crystal  symmetry  theory  remark  formation energy from the elements [eV per atom]  experimental value
Hf1 O6 Si2  C222, No. 21  PBE  doubtful: it includes the strain energy of another functional's geometry  -2.98  -
Be2 Cl1 Ga1 N2  P-6m2, No. 187  MS2  -  -0.49  -
WPtSe4 (tungsten platinum selenide)  P2/m, No. 10  rVV10  -  -0.17  -
Cr1 I6 Na2 O18  P-1, No. 2  PBE+U  -  -1.12  -
Mo3N2  R-3m  PBEsol  doubtful: it includes the strain energy of another functional's geometry  -0.40  -
Cd3 S2 Se1  I-4m2, No. 119  PBEsol  -  -0.61  -
HfNb3O8 (hafnium niobium oxide)  Pmmm, No. 47  LAK  doubtful: it includes the strain energy of another functional's geometry  -2.96  -
SrPbSc4O8 (strontium lead scandium oxide)  Amm2, No. 38  MACE-MPA-0 (machine-learned potential)  -  -3.18  -
LiSn2As2 (lithium tin arsenide)  R-3m, No. 166  PBEsol  -  -0.26  -
NaMgGaO3  C2/c  r²SCAN+D3(BJ)-ATM  -  -2.12  -
Li2CoSe2 (lithium cobalt selenide)  P-4m2, No. 115  PBEsol  not the ground state  -0.65  -
TiCrCo2Sb2 (titanium chromium cobalt antimonide)  R3m, No. 160  vdW-DF  doubtful: it includes the strain energy of another functional's geometry  -0.10  -
Hf2VNbO8 (hafnium vanadium niobium oxide)  Pmm2, No. 25  PBE  doubtful: it includes the strain energy of another functional's geometry  -2.93  -
Cd1 In2 O6 Si1  P-6m2, No. 187  r²SCAN+rVV10  -  -1.77  -
HfTiO4 (hafnium titanate)  P2_1/m, No. 11  r2SCAN  -  -3.58  HfTiO4 (orthorhombic alpha-PbO2 type, disordered, Pbcn): formation enthalpy -2034 kJ/mol (powder, 298 K, oxide-melt solution calorimetry with tabulated oxide enthalpies)
TiMoB3  Cmcm  SevenNet-0 (machine-learned potential)  -  -0.75  -
CoNi6Al intermetallic  P4/mmm, No. 123  MACE-MPA-0 (machine-learned potential)  -  -0.20  -
Mo2CuCo intermetallic  P3m1, No. 156  r2SCAN  -  0.36  -
KScNb2O6 (potassium scandium niobium oxide)  Amm2, No. 38  PBEsol  -  -2.67  -
O8 Si3 Sn1  C2, No. 5  r2SCAN  doubtful: it includes the strain energy of another functional's geometry  -2.64  -
RuCu intermetallic  P-6m2, No. 187  PBE  -  0.32  -
rutile-type ZrO2  P42/mnm  PBE  -  -3.38  ZrO2 (phase not stated): formation enthalpy -1097.5 kJ/mol (298 K)
H2 O6 Te1 Zr1  R-3, No. 148  MACE-MPA-0 (machine-learned potential)  -  -1.60  -
InGaO3  R32  PBE  -  -1.59  -
Re2 S1 Se2 Te1  P-3m1, No. 164  PBE+D3(BJ)  -  -0.08  -
Ag9In2Bi  P2/m  PBEsol  -  -0.02  -
PdNiB  Pmn21  r2SCAN  doubtful: it includes the strain energy of another functional's geometry  -0.16  -
Cd3 Ge1 S4  R3m, No. 160  r2SCAN  -  -0.59  -
beta-Zn2P2O7  C2/m  PBE  -  -1.94  Zn2P2O7 (C2/c): formation enthalpy -600 kcal/mol (single crystal, 298.15 K)
Cl1 Na1 O3  P2_1/m, No. 11  PBEsol+D3  -  -0.94  Cl1 Na1 O3 (P213): formation enthalpy -0.757 eV/atom (298 K)
Cl2 Cu2 P2 Ti1  Fmm2, No. 42  LDA  doubtful: it includes the strain energy of another functional's geometry  -0.48  -
As1 In3 Sb2  I-4m2, No. 119  r2SCAN  -  -0.27  -